First-principles data

[DFT-PBE] P₂TaOsO₈ (I-4) (remark: doubtful): formation energy = -1.44 eV per atom
[DFT-PBE] cubic perovskite PbCrO3 (Pm-3m), on the lattice of PbTiO3: bulk modulus = 128 GPa; vs expt.: unstrained PbCrO3 (Pm-3m): bulk modulus = 60 GPa (powder, 300 K, synchrotron X-ray diffraction in a diamond-anvil cell with neon)
[MACE-MPA-0 (machine-learned potential)] lanthanum titanium tantalum oxide (LaTi₂TaO₈) (I-4m2): formation energy = -3.11 eV per atom
[DFT-PBEsol] Ge₂BiSb₃Te₈ (Pm), sheared by +2.25% between the [100] and [010] axes: energy relative to the unstrained cell = 1.301 meV/atom, shear stress = 0.569 GPa
[DFT-PBEsol] CoNiCuAl (I-4m2): density of states within about 0.2 eV of the Fermi level = 1.217 states/eV per atom, mean Fermi velocity = 1.816 10⁵ m/s, spin polarisation near the Fermi level = -62.79 %, largest spin moment on one atom = 0.699 μB
[PW91] Y166 (YMn₆Sn₆) (P6/mmm), [0001] axis strained uniaxially by -1.2%: density of states within about 0.4 eV of the Fermi level = 0.592 states/eV per atom, spin polarisation near the Fermi level = -17.07 %, largest spin moment on one atom = 2.286 μB; vs expt.: unstrained YMn6Sn6 (P6/mmm): ordered moment = 2.26 μB (single crystal, for Mn, 3 K, saturation magnetization per Mn)
[DFT-r2SCAN] intermetallic BaReBi₂ (I-4m2): density of states within about 0.2 eV of the Fermi level = 0.741 states/eV per atom
[DFT-PBEsol] CoZnAsBr (R3m), (0001)-plane biaxial strain: +1.2%: strain normal to the (0001) plane = -0.774 %
[PET-OMat-S (machine-learned potential)] Mg₄As₂S (P-6m2), P-6m2-ordered, unlike-pair fraction 50%: volume = 27.4 Å³ per atom
[DFT-PBE] titanium vanadium oxide (Ti₃VO₈) (Cmmm), (001)-plane biaxial strain: +2.4%: largest spin moment on one atom = 0.827 μB
[DFT-PBE] rutile nickel fluoride, (001)-plane biaxial strain: +1.6%: magnetic moment = 0.00 μB per atom
[DFT-PBE] tungsten nickel silicide (WNiSi) (Amm2): volume = 12.5 Å³ per atom
[PBE+SOC] MgGePBi (R3m), [1-100] axis strained uniaxially by -1.6% (remark: doubtful): density of states within about 0.2 eV of the Fermi level = 0.368 states/eV per atom
[DFT-r2SCAN] cubic perovskite RbZnF3 (Pm-3m), +2% biaxial strain in the (110) plane: electron effective mass = 0.44 electron masses
[DFT-r2SCAN] GaBSb₂ (P3m1): bulk modulus = 70 GPa
[DFT-PBEsol] NbC (R3m): volume = 13.8 Å³ per atom; vs expt.: NbC (Fm-3m): volume = 11.16 Å³/atom (diffraction)
[DFT-PBEsol] NbSSe, two-dimensional (2D) nanosheet, under an in-plane biaxial strain of +3%: mean distance to the nearest neighbour = 2.522 Å, height between the outermost atoms = 3.153 Å, shortest distance from Nb to its first shell of neighbours = 2.472 Å, longest distance from Nb to its first shell of neighbours = 2.621 Å
[DFT (LDA)] BiSbI₆, two-dimensional (2D) nanosheet, uniaxially strained by -2% along a shortest lattice vector: electron affinity = 3.86 eV
[r2SCAN+rVV10] intermetallic InAl₅ (C2/m): density of states within about 0.2 eV of the Fermi level = 0.392 states/eV per atom
[MS2] ordered Sn₀.₅Ge₀.₅O (Pmc2₁) (remark: doubtful: it includes the strain energy of another functional's geometry): formation energy = -1.16 eV per atom
[SevenNet-0 (machine-learned potential)] ordered Hg₀.₅Zn₀.₅In₂O₄ (F-43m): volume = 14.1 Å³ per atom
[DFT-PBEsol] chromium titanium molybdenum nitride (CrTi₃MoN₅) (I4mm) (remark: not the ground state): magnetic moment = 0.21 μB per atom
[DFT-PBEsol] scandium manganese iron silicide (Sc₂MnFeSi₂) (P-4m2): density of states within about 0.2 eV of the Fermi level = 0.916 states/eV per atom, spin polarisation near the Fermi level = -33.33 %, largest spin moment on one atom = 2.005 μB
[DFT-PBEsol] SiV₂MoO₁₀, two-dimensional (2D) nanosheet, ΔL/L_0 = +3% along the in-plane direction orthogonal to a shortest lattice vector, other dimensions clamped: ionization energy = 8.23 eV